Formula  Space group  System  Functional  Remark  Result  measured
orthorhombic Si₅CGe₄  Imm2, #44  -  PBEsol  without LO-TO splitting  highest phonon wavenumber at q = 0 (without LO–TO splitting) 724 cm^-1  -
Al4PAs2Sb  Pmm2  -  PBEsol  -  softest optical mode frequency at q = 0 (negative if unstable) 64.77 cm^-1  -
trigonal ordered GaTe₀.₂₅Se₀.₇₅  P3m1, #156  under uniaxial strain of -1.5% in the [11̄00] direction  PET-OMAD-S+D3(BJ) (machine-learned potential)  -  cell volume per atom 24 A^3/atom  -
BiSbSe₂Te  -  nanosheet  optB86b-vdW  -  computed direct gap E_g,dir 1.166 eV  -
rhombohedral ordered ScIn₀.₅Ga₀.₅O₃  R3, #146  -  MACE-MPA-0 (machine-learned potential)  -  bulk modulus B 166 GPa  -
ordered BiSbSe₀.₅Te₂.₅  -  nanosheet  PBEsol  -  computed direct gap E_g,dir 1.035 eV  -
cubic lead nickel tungstate (Pb₂NiWO₆)  Fm3̄m, #225  under uniaxial strain of -2% in the [001] direction  PBEsol  -  m_h* (harmonic average over directions) 0.701 m_e; largest single-site spin moment (m_max) 1.584 μB; ΔE vs. the undeformed cell 2.763 meV/atom; σ_uniaxial (tensile > 0) -3.545 GPa  -
cubic lithium arsenide (Li₃As)  Pm3̄m, #221  -  PBEsol  doubtful  Poisson's ratio (Voigt–Reuss–Hill average) 0.280; longitudinal wave velocity of the polycrystalline aggregate 4.798 km/s  -
monoclinic ordered HgS₀.₅Se₀.₅  Cm, #8  -  Stillinger-Weber (force field)  -  shear modulus (VRH average) 21.29 GPa; VRH-averaged elastic modulus E 57.05 GPa  -
orthorhombic Hf₂GaLiO₆  Pmm2, #25  -  HSE06@PBE  -  computed band gap 3.1 eV  -
trigonal Al₃As₂Sb  P3m1, #156  (112̄0) biaxial strain, ε_∥ = -4.5%, ε_⊥ = 0  PET-OMat-S+D3(BJ) (machine-learned potential)  -  softest optical mode frequency at q = 0 (negative if unstable) 31.12 cm^-1  -
trigonal Zn₂CaS₂Se  P3m1, #156  -  PBEsol+D3(BJ)  -  m_h* (harmonic average over directions) 0.457 m_e  -
trigonal ReSnS₂Se₂  P3m1, #156  -3% [112̄0] uniaxial strain, lateral dimensions fixed  PBE+D3(BJ)  -  average nearest-neighbor distance 2.523 Å; shortest bond length from Sn to its first coordination sphere 2.553 Å; largest Sn–ligand distance in the first coordination shell 2.714 Å  -
In3Al2As2Sb3  Imm2  -1% uniaxial strain along [001]  PET-OMat-S (machine-learned potential)  -  cell volume per atom 31 A^3/atom  -
TaNbSb2O10  Pm  -2.4% biaxial strain in the (001) plane  PBEsol  -  cell volume per atom 13 A^3/atom  -
rhombohedral KSbS₂  R3̄m, #166  in the unit cell of KYS₂  PBE  -  bulk modulus B 43 GPa  -
tetragonal WZrO₅  I4mm, #107  at a pressure of 20 GPa  PBEsol  -  ρ_calc 6.194 g cm⁻³; average nearest-neighbor distance 1.819 Å; shortest bond length from O to its first coordination sphere 1.692 Å; largest O–ligand distance in the first coordination shell 2.006 Å; volumetric strain -30.20 %  -
orthorhombic ordered Sc₀.₄In₀.₄Al₀.₂N  Imm2, #44  -  LDA  -  formation energy per atom -1.2 eV per atom  -
rhombohedral ordered Ge₀.₅Si₃Sn₀.₅C₃  R3m, #160  under uniaxial strain of -2% in the [112̄0] direction  PBE  -  mean lateral strain ε_lat 0.371 %  -
trigonal Sn₂PdAu  P3̄m1, #164  in the unit cell of AuCuSn₂  PBE  -  density of electronic states g(E) within roughly 0.2 eV on either side of the Fermi level 0.468 states/eV per atom; Fermi velocity averaged over the Fermi surface 8.083 10⁵ m/s  -
wurtzite indium(III) nitride  P6₃mc, #186  -  PBEsol  -  shear modulus (VRH average) 54.12 GPa; VRH-averaged elastic modulus E 143.2 GPa; c11 214.5 GPa; c12 106.2 GPa; c13 88.01 GPa; c33 222.7 GPa  C12 104 GPa (298 K); InN (P63mc): C11 225 GPa (film, grazing-incidence inelastic x-ray scattering), C13 108 GPa (film, grazing-incidence inelastic x-ray scattering), C33 265 GPa (film, grazing-incidence inelastic x-ray scattering)
monoclinic PtSnS₂Se₂  Pm, #6  -  SevenNet-l3i5+D3(BJ) (machine-learned potential)  -  shear modulus (VRH average) 21.76 GPa; VRH-averaged elastic modulus E 56.10 GPa; Poisson's ratio (Voigt–Reuss–Hill average) 0.289  -
Mo4S3Se4Te  Pm  +0.5% uniaxial strain along [010]  PBE+D3(BJ)  -  lattice parameter a 5.621 Å; unit-cell edge length b 3.271 Å; lattice constant c 12.61 Å; ρ_calc 6.612 g cm⁻³; average nearest-neighbor distance 2.469 Å; shortest bond length from Se to its first coordination sphere 2.523 Å  -
trigonal Mo₃Hf₃C₂N₄  P3m1, #156  -  PET-MAD-S 1.6 (machine-learned potential)  -  formation energy per atom -0.8 eV per atom  -
rock salt lanthanum monosulfide  -  -  LDA  -  c44 19.58 GPa; Poisson's ratio (Voigt–Reuss–Hill average) 0.314; longitudinal wave velocity of the polycrystalline aggregate 5.091 km/s; polycrystalline shear wave velocity 2.653 km/s; Debye temperature (elastic) 305.4 K  Debye temperature 276 K (calorimetric, low-temperature specific heat)
SnCdO2  P21/m  on the lattice of SnZnO2  HSE06@PBE  -  computed band gap 0.7 eV  -
trigonal AlY₂N₃  P3̄m1, #164  at a pressure of 8 GPa  PW91  -  conduction-band effective mass 0.26 m_e  -
rh-indium sesquioxide  -  (112̄0) plane strained biaxially by +1%  PET-OMat-S+D3(BJ) (machine-learned potential)  -  ΔE vs. the undeformed cell 1.795 meV/atom; ⟨σ_∥⟩ (tension positive) 2.170 GPa  -
tetragonal LaGeSn  I4̄m2, #119  -  LDA  -  formation energy per atom -0.6 eV per atom  -
rhombohedral KAsF6  R-3  -  PBE+D3  -  cell volume per atom 14 A^3/atom  volume 14.17 Å³/atom (291 K, diffraction)
MgS  P3m1  +1% biaxial strain in the (0001) plane  r2SCAN  -  static ε_r 6  unstrained MgS (rock salt, Fm-3m): static permittivity 11
wurtzite gallium(III) arsenide  -  at a pressure of 2 GPa  PBE  -  conduction-band effective mass 0.03 m_e  GaAs (zinc blende, F-43m) at ambient pressure: electron mass 0.067 m_e (0 K)